Calculated properties

| crystal | symmetry | case | functional | remark | result | measured |
|---|---|---|---|---|---|---|
| U2Pd2In | P4/mbm, no. 127 | - | PBEsol+SOC | - | magnetic moment 0.69 μB/atom | - |
| LuLaO2 | R-3m | (11-20) surface, 10.1 Å film | r2SCAN+D4 | - | density of states within about 0.2 eV of the Fermi energy 0.414 states/eV per atom | - |
| Ni6CoPt | P-6m2, no. 187 | - | r²SCAN | - | theoretical density 11.16 g/cc; average distance from each atom to its closest neighbor 2.488 Å; cell parameter a 5.034 Å; unit-cell parameter c 4.108 Å; average distance between Pt and its 12 nearest neighbours 2.527 Å; average distance between Co and its 12 nearest neighbours 2.514 Å | - |
| Zn2HgS3 | Cmc21, no. 36 | - | Stillinger-Weber (force field) | - | isotropic shear modulus μ (Hill approximation) 19.88 GPa; aggregate Young's modulus Y (VRH) 54.51 GPa; largest normal-mode wavenumber at the simulation cell's Brillouin-zone center 457.7 1/cm; Poisson's ratio (Voigt–Reuss–Hill average) 0.371; isotropic aggregate VP 4.192 km/s; polycrystalline shear wave velocity 1.897 km/s | - |
| In2AsSb | P1, no. 1 | - | r²SCAN | - | cell parameter a 4.471 Å; b-axis lattice constant 7.756 Å; unit-cell parameter c 7.773 Å | - |
| Ta2NbW5 | I4/mmm | (100) surface, 9.0 Å film | HSE06 | - | calculated Eg 0.00 eV | - |
| HfZr2Ir2Cu | C2/m, no. 12 | - | SevenNet-0 (machine-learned potential) | doubtful: it relaxed to a cell whose proportions differ from the given one's by over 8% | formation energy per atom -0.61 eV atom⁻¹ | - |
| MoPd12 | Im-3, no. 204 | neutral palladium vacancy, in the palladium-rich limit, using a cell of 26 atoms | PET-MAD-S 1.6 (machine-learned potential) | - | defect formation energy 1.52 eV | - |
| ZrTi3Se8 | R-3m, no. 166 | 2D sheet, 2 ML | LDA | - | density of states within about 0.2 eV of the Fermi energy 0.179 states/eV per atom | - |
| MgPSe3 | - | bismuth-for-selenium substitution in a sheet, 1 out of 24 | rev-vdW-DF2 | doubtful | EA 5.06 eV | - |
| La2ScTiO6 | P21/c, no. 14 | (010)-oriented surface, t_film = 8.5 Å | HSEsol | doubtful: this k-mesh is coarse for a metal | EA 1.76 eV | - |
| Hf2Ti2Al3 | Cmmm, no. 65 | neutral aluminum vacancy, 28-atom host supercell, chemical potentials taken from the elemental phases | PBEsol | - | defect formation energy 2.67 eV | - |
| Nb2MoCo | P4/mmm, no. 123 | (110)-oriented surface, t_film = 6.7 Å | r²SCAN | doubtful | work function φ 4.58 eV | - |
| ScRhSi3 | Cmmm, no. 65 | (100)-oriented surface, t_film = 7.8 Å | HSE06 | - | work function φ 4.68 eV | - |
| Mg2HgZnS4 | I-42m, no. 121 | - | WC | doubtful: it includes the strain energy of another functional's geometry | formation energy per atom -0.97 eV atom⁻¹ | - |
| Mg2NiBr6 | C2/m, no. 12 | 2D sheet, layer count 1 | LDA | - | calculated Eg 0.92 eV | - |
| YTe2 | P4/nmm | - | optPBE-vdW | doubtful: it includes the strain energy of another functional's geometry | formation energy per atom -1.20 eV atom⁻¹ | - |
| K2OsBr6 | C2/m, no. 12 | (001)-oriented surface, t_film = 5.9 Å | HSE12 | doubtful: it includes the strain energy of another functional's geometry | surface formation energy 0.05 J/m² | - |
| BaHg2 | Imma, no. 74 | (110)-oriented surface, t_film = 4.3 Å | r²SCAN | - | work function φ 2.61 eV | - |
| BaIrIn4 | Pmma | - | PBEsol | - | cell volume per atom 24.7 Å^3/atom | volume 25.03 Å³/atom (273 K, diffraction) |
| zinc blende BeO | - | nitrogen-for-oxygen substitution, 1 out of 27 | SCAN+rVV10 | - | calculated largest gap near EF 6.599 eV; calculated E_LUMO − E_HOMO 0.000 eV | undoped BeO (wurtzite, P63mc): band gap 10.6 eV |
| CuSiO3 | Pmma, no. 51 | lithium-for-copper substitution, 1 out of 8 | HSE06 | not the ground state; doubtful: it includes the strain energy of another functional's geometry | substitution energy E_sub -0.36 eV | - |
| Cd6HgTe7 | P1 | neutral H interstitial, 28-atom cell | LDA | - | calculated largest gap near EF 0.417 eV; calculated E_LUMO − E_HOMO 0.000 eV | - |
| CaMgCu | P-62m, no. 189 | (10-10)-oriented surface, t_film = 6.5 Å | HSE06 | - | calculated Eg 0.00 eV | - |
| ScInW2O8 | P-3m1, no. 164 | neutral tungsten vacancy, periodic cell with 36 atoms | HSE06 | - | average displacement of first-nearest-neighbor atoms away from the defect site 0.083 Å; displacement d_max of the most displaced host atom 2.906 Å | - |
| Rb2Cu2TiS4 | P42/mcm | Cd substituting for Cu, 1 in 8 | r2SCAN+rVV10 | - | total spin moment per cell 1 μ_B; maximum local spin moment 0.348 μ_B | - |
| Sc4PdNi2Zn | R-3m, no. 166 | manganese-for-scandium substitution (next to 4 Ni, 1 Pd and 3 Zn), 1 out of 16 | PBEsol | - | density of states within about 0.4 eV of the Fermi energy 0.747 states/eV per atom; spin polarization ratio near the Fermi energy -2.62 %; total spin moment per cell 3.728 μ_B; maximum local spin moment 3.595 μ_B | - |
| Y6PdBi2 | P-62m, no. 189 | - | r²SCAN | - | cell volume per atom 28.6 Å^3/atom | - |
| SrCa2V2O8 | C2/m, no. 12 | - | PBEsol+U | doubtful: it includes the strain energy of another functional's geometry | ΔH_mix relative to Ca3V2O8 (C2/m) and Sr3V2O8 (C2/m) -0.433 meV per atom | - |
| CaSe2O5 | C2/c | - | PBEsol | - | electron effective mass 1.87 m_0 | - |
| In6Ga | C2/m, no. 12 | - | HSE06 | - | density of states within about 0.4 eV of the Fermi energy 0.407 states/eV per atom | - |
| Rh2B | Pnma, no. 62 | (010)-oriented surface, t_film = 3.8 Å | PBEsol | - | calculated Eg 0.00 eV | - |